Simulation summary

When B2 MoW is calculated with DFT (PBEsol), the atomic volume is 15.4 Å³/atom. We ran r2SCAN meta-GGA on trigonal Al3PAs2 (P3m1) and found that its atomic volume is 22.1 Å³/atom. We ran DFT (PBEsol) on tetragonal Sn2CGe (P-4m2) and found that its bulk modulus B_0 is 78 GPa. We ran MACE-MPA-0 (machine-learned potential) on Ga3AlN2P2 (Cmm2) and found that its G_Hill is 40.06 GPa, its VRH Young's modulus is 104.6 GPa, its Poisson's ratio (Voigt–Reuss–Hill average) is 0.305, its empirical-model Hv is 6.048 GPa, its longitudinal sound speed in the polycrystalline material is 5.760 km s⁻¹ and its transverse elastic wave velocity in the polycrystal is 3.050 km s⁻¹. We ran r2SCAN meta-GGA on monoclinic TaW2Si3 (Cm) and found that its electronic DOS in a window of about ±0.2 eV centered on the Fermi energy is 0.439 states/eV per atom. We ran DFT (PBE) on tetragonal InScN2 (P4/mmm) and found that its bulk modulus B_0 is 177 GPa. When PbGe7 (P3m1) (+3.6% uniaxial strain along [1-100], other dimensions held) is calculated with DFT (PBE), the ⟨d_NN⟩ is 2.554 Å, the minimum first-shell distance around Pb is 2.708 Å and the longest Pb–X distance (X = first-shell neighbor) is 2.784 Å. We ran HSE03 on tetragonal AgKTe (P4/nmm) (ε_[100] = +1%, uniaxial) and found that its calculated minimum direct band gap is 1.428 eV. We ran MACE-MPA-0 (machine-learned potential) on GeSi7 (P-43m) and found that its bulk modulus B_0 is 84 GPa. We ran DFT-LDA on cubic NbZrSrBaO6 (F-43m) and found that its calculated energy gap is 0.00 eV. When tetragonal TiCu2MgTe4 (I-4) is calculated with PET-MAD-S 1.6 (machine-learned potential) (remark: without LO-TO splitting), the highest optical phonon frequency at Γ is 267 cm⁻¹. We ran revTPSS on monoclinic Cr3Se4 (C2/m) (antiferromagnetic order between adjacent (010) planes) and found that its atomic volume is 18.6 Å³/atom. We ran B3LYP on cubic K2TeCl6 (Fm-3m) (pressurized to 2 GPa) and found that its calculated energy gap is 3.38 eV. We ran PET-OMat-S (machine-learned potential) on monoclinic Ru2WNbO8 (P2/m) (remark: doubtful: it relaxed to a cell whose proportions differ from the given one's by over 8%) and found that its bulk modulus B_0 is 217 GPa. When unstrained Ba2ZnS3 (Pnma) is measured, the volume is 26.74 Å³/atom (diffraction). When Ba2ZnS3 (Pnma) (-1% biaxial strain in the (001) plane) is calculated with PET-OMat-S (machine-learned potential), the atomic volume is 27.2 Å³/atom. When monoclinic NbHfN2 (C2/m) (ε_[100] = +1.2%, uniaxial) is calculated with DFT (PBEsol), the electronic DOS in a window of about ±0.2 eV centered on the Fermi energy is 0.343 states/eV per atom. When rhombohedral Al2GaScS6 (R3) is calculated with DFT (PBE), the hole effective mass m_h* harmonically averaged over directions is 0.873 m0. We ran r²SCAN+D3(BJ) on orthorhombic GaInAsP (Pmn21) and found that its calculated energy gap is 1.03 eV. When tetragonal SnTiBa2O6 (P4/mmm) (ε_[001] = -2.4%, uniaxial) is calculated with r2SCAN meta-GGA, the electron band mass is 0.40 m0. When WN (Fm-3m) is calculated with DFT (PBE), the electronic DOS in a window of about ±0.2 eV centered on the Fermi energy is 0.658 states/eV per atom and the E − E(WC-type) is 399.1 meV atom⁻¹. When MgCN2 (R-3m) is calculated with r2SCAN meta-GGA, the calculated minimum direct band gap is 5.227 eV. When Heusler Rh2MnGe is calculated with PET-OMat-S (machine-learned potential), the E_form is -0.43 eV atom⁻¹. We ran EAM (force field) on TaWMo (Fmm2) (+3% biaxial strain in the (001) plane) and found that its energy relative to the unstrained structure is 35.62 meV atom⁻¹ and its half-trace of the in-plane stress tensor (compression negative) is 10.92 GPa. We ran PET-MAD-S 1.6 (machine-learned potential) on kotoite-type Mg3B2O6 (under biaxial strain of +0.75% in the (010) plane) and found that its energy relative to the unstrained structure is 1.028 meV atom⁻¹ and its half-trace of the in-plane stress tensor (compression negative) is 2.353 GPa.